Computed values

Calculations on sinoite (Si2N2O) (-3% biaxial strain in the (010) plane, other dimensions held) with HSE yield a calculated minimum direct band gap of 7.219 eV.
Calculations on MgSn2O3 (space group P2_1/m, monoclinic) (+2.4% uniaxial strain along [010]) with HSE06@PBE yield a calculated minimum direct band gap of 2.027 eV.
With GFN1-xTB (tight binding), we obtain for SnSi7 (space group Cm, monoclinic) (remark: doubtful: the gap is so narrow that the bands may be crossed or inverted) a calculated minimum direct band gap of 0.301 eV.
Calculations on monoclinic NaOH (-2% biaxial strain in the (001) plane) with HSE yield a calculated minimum direct band gap of 4.932 eV.
Calculations on HfGeSi2O8 (space group Immm, orthorhombic) (on the lattice of HfSnSi2O8) with HSE03 yield a calculated minimum direct band gap of 3.468 eV.
With HSE06@PBE, we obtain for PbZnSe2 (space group P3m1, trigonal) a calculated minimum direct band gap of 1.870 eV.
Calculations on Cs2YAgCl6 (space group Fm-3m, cubic) (-1% biaxial strain in the (001) plane) with GGA-PBEsol yield a calculated minimum direct band gap of 3.932 eV.
Calculations on Ga2AlAs3 (space group P3m1, trigonal) with HSE06@PBE yield a calculated minimum direct band gap of 1.417 eV.
Calculations on La2YLuO6 (space group Pm, monoclinic) (-2% uniaxial strain along [001]) with PBE0@PBE yield a calculated minimum direct band gap of 6.794 eV.
With GGA-PBE, we obtain for matlockite (PbFCl) (at 2 GPa) a calculated minimum direct band gap of 3.550 eV. In the lab, PbFCl (P4/nmm) at ambient pressure shows a band gap of 5.2 eV (single crystal, reflection spectroscopy).
With r²SCAN+D3(BJ), we obtain for 1T-SnSSe a calculated minimum direct band gap of 1.633 eV.
Calculations on HfTiO4 (space group P-4m2) (on the lattice of HfZrO4) with GGA-PBEsol yield a calculated minimum direct band gap of 2.206 eV.
With PBE0@PBE, we obtain for Li4TeO5 (space group P-1, triclinic) (-4.5% biaxial strain in the (010) plane) a calculated minimum direct band gap of 5.739 eV.
With HSE, we obtain for ZrSiO4 (space group F-43m) a calculated minimum direct band gap of 6.419 eV.
With GW (G₀W₀@PBE), we obtain for cubic diamond (C) (-3% biaxial strain in the (001) plane) a calculated minimum direct band gap of 7.269 eV. Experimentally, unstrained C (diamond, Fd-3m) has a smallest direct gap of 7.3 eV (298 K).
Calculations on HgMg7Te8 (space group Pm, monoclinic) with GGA-PBEsol yield a calculated minimum direct band gap of 1.339 eV.